Simulation summary

crystal & space group & case & theory & remark & result & observed \\
\hline
PdTe2 & P-3m1 & (10-10) surface, 17.7 Å film & WC & - & density of states within about 0.2 eV of the Fermi level 0.459 states/eV per atom & - \\
milotaite (PdSbSe) & - & - & PBEsol & - & volume 21.0 Å³ per atom & volume = 21.02 Å³/atom (diffraction) \\
SnGeO4 & I41md & - & LDA & doubtful: it includes the strain energy of another functional's geometry & formation energy -1.99 eV per atom & - \\
hcp scandium & - & (10-10) face, film thickness 17.2 Å & r²SCAN+rVV10 & - & work function 3.70 eV & Sc (P63/mmc): work function = 3.5 eV \\